First-principles data

| compound | space group | method | remark | result | experiment |
|---|---|---|---|---|---|
| SrBi2O4 | #12 | G0W0 with the Bethe-Salpeter equation (from r2SCAN) | estimated for the indirect exciton, with the direct one at 3.94 eV | calculated optical gap by G0W0 and the Bethe-Salpeter equation 3.83 eV | - |
| CsDy(C2O4)(SO4)·H2O | #14 | G0W0 with the Bethe-Salpeter equation (from r2SCAN) | 4f levels left out | calculated optical gap by G0W0 and the Bethe-Salpeter equation 4.29 eV; energy of the lowest direct exciton by G0W0 and the Bethe-Salpeter equation 4.30 eV; calculated binding energy of the exciton that the optical gap counts 3.02 eV | - |
| ZrMo2O8 | P-3m1 | G0W0 with the Bethe-Salpeter equation (from r2SCAN) | - | calculated optical gap by G0W0 and the Bethe-Salpeter equation 4.05 eV; energy of the lowest direct exciton by G0W0 and the Bethe-Salpeter equation 4.10 eV; calculated binding energy of the exciton that the optical gap counts 1.38 eV | - |
| Th(SeO3)(SeO4) | #14 | G0W0 with the Bethe-Salpeter equation (from r2SCAN) | - | calculated optical gap by G0W0 and the Bethe-Salpeter equation 6.09 eV; energy of the lowest direct exciton by G0W0 and the Bethe-Salpeter equation 6.11 eV; calculated binding energy of the exciton that the optical gap counts 1.28 eV | - |
| zinc metagermanate (ZnGeO3) | #62 | G0W0 with the Bethe-Salpeter equation (from r2SCAN) | - | calculated optical gap by G0W0 and the Bethe-Salpeter equation 4.26 eV; energy of the lowest direct exciton by G0W0 and the Bethe-Salpeter equation 4.26 eV; calculated binding energy of the exciton that the optical gap counts 0.19 eV | - |
| inverse spinel zinc orthostannate | #74 | G0W0 with the Bethe-Salpeter equation (from r2SCAN) | - | calculated optical gap by G0W0 and the Bethe-Salpeter equation 3.03 eV; energy of the lowest direct exciton by G0W0 and the Bethe-Salpeter equation 3.06 eV; calculated binding energy of the exciton that the optical gap counts 0.20 eV | - |
| ordered Hf0.25Zr0.75O2 | #1 | G0W0 with the Bethe-Salpeter equation (from r2SCAN) | estimated for the indirect exciton, with the direct one at 5.47 eV | calculated optical gap by G0W0 and the Bethe-Salpeter equation 5.25 eV | - |
| Na3SbSe3 | P213 | G0W0 with the Bethe-Salpeter equation (from r2SCAN) | estimated for the indirect exciton, with the direct one at 2.87 eV | calculated optical gap by G0W0 and the Bethe-Salpeter equation 2.78 eV | - |
| monoclinic AlNbO4 | C2/m | G0W0 with the Bethe-Salpeter equation (from r2SCAN) | estimated for the indirect exciton, with the direct one at 5.02 eV | calculated optical gap by G0W0 and the Bethe-Salpeter equation 4.80 eV | - |
| Ba3SbBO3 | #194 | G0W0 with the Bethe-Salpeter equation (from r2SCAN) | - | calculated optical gap by G0W0 and the Bethe-Salpeter equation 2.48 eV; energy of the lowest direct exciton by G0W0 and the Bethe-Salpeter equation 2.52 eV; calculated binding energy of the exciton that the optical gap counts 0.50 eV | - |
| GaOF | #31 | G0W0 with the Bethe-Salpeter equation (from r2SCAN) | - | calculated optical gap by G0W0 and the Bethe-Salpeter equation 4.87 eV; energy of the lowest direct exciton by G0W0 and the Bethe-Salpeter equation 4.87 eV; calculated binding energy of the exciton that the optical gap counts 0.39 eV | - |
| clinoenstatite-type magnesium metagermanate | - | G0W0 with the Bethe-Salpeter equation (from r2SCAN) | estimated for the indirect exciton, with the direct one at 5.44 eV | calculated optical gap by G0W0 and the Bethe-Salpeter equation 5.28 eV | MgGeO3 (Pbca): optical gap = 5.68 eV (polycrystal, 295 K, diffuse reflectance) |